## TaSiC2 (No. 156), -2.4% biaxial strain in the (0001) plane
AM05 results
density of states within about 0.4 eV of the Fermi level: 0.304 states/eV per atom

## PbZrBa2O6 (No. 123)
DFT (PBE) results
remark: doubtful
hole mass (harmonic mean over directions): 1.191 m_e

## ZnPb6Se7 (No. 166)
GFN1-xTB (tight binding) results
volume: 25.5 Å³/atom

## ZnMg3O4 (No. 123)
rigid-ion Morse (force field) results
volume: 9.4 Å³/atom

## Mo2NbTaS8 (No. 6), -2.4% uniaxial strain along [010]
r²SCAN+D3(BJ) results
longest distance from Ta to its first shell of neighbours: 2.464 Å
mean transverse strain: 0.428 %

## Sn4Si4C5Ge3 (No. 156), -1.2% biaxial strain in the (0001) plane
rev-vdW-DF2 results
density of states within about 0.4 eV of the Fermi level: 0.155 states/eV per atom
energy relative to the unstrained cell: 3.860 meV/atom
mean in-plane stress, positive in tension: -2.853 GPa

## ZrHfO4 (No. 59)
HSE06@PBE results
calculated band gap: 6.25 eV

## MgO (No. 223), -1% biaxial strain in the (001) plane
DFT (PBE) results
lowest optical phonon at the zone centre (negative if imaginary): 186.0 cm⁻¹
mean electronic relative permittivity: 2.591
observed: unstrained MgO (phase not stated): electronic permittivity = 2.95 (optical frequencies)

## L12 NiFe3
DFT (PBEsol) results
remark: doubtful
bulk modulus: 60 GPa

## W3Nb3C2N4 (No. 8), +1.5% biaxial strain in the (001) plane
DFT (PBE) results
density of states within about 0.4 eV of the Fermi level: 0.195 states/eV per atom
energy relative to the unstrained cell: 9.567 meV/atom
mean in-plane stress, positive in tension: 9.607 GPa

## Nb2PbBaO6 (No. 123), on the lattice of BaPbTi2O6
DFT (PBEsol) results
remark: doubtful
density of states within about 0.2 eV of the Fermi level: 0.260 states/eV per atom

## GeC (No. 156), -3% biaxial strain in the (0001) plane
DFT (PBEsol) results
remark: without LO-TO splitting
highest zone-center phonon frequency: 802 cm-1

## stishovite (SiO2) (No. 136)
AM05 results
calculated smallest direct gap: 5.006 eV
observed: optical gap = 8.75 eV (single crystal, 290 K, optical absorption threshold)

## β-GaInO3
DFT (PBE) results
lattice constant a: 13.21 Å
lattice constant b: 3.268 Å
lattice constant c: 6.093 Å
density: 5.999 g/cm³
mean distance to the nearest neighbour: 1.925 Å
β of the conventional cell: 101.8 °

## La3Al3N2O6 (Cm), -3% uniaxial strain along [010]
DFT (PBEsol) results
hole mass (harmonic mean over directions): 3.628 m_e
energy relative to the unstrained cell: 7.506 meV/atom
uniaxial stress, positive in tension: -5.315 GPa

## GeTi3O8 (No. 12)
DFT (PBE) results
density: 4.552 g/cm³
mean distance to the nearest neighbour: 1.936 Å
lattice constant a: 9.208 Å
lattice constant b: 5.923 Å
lattice constant c: 4.605 Å
β of the conventional cell: 90.14 °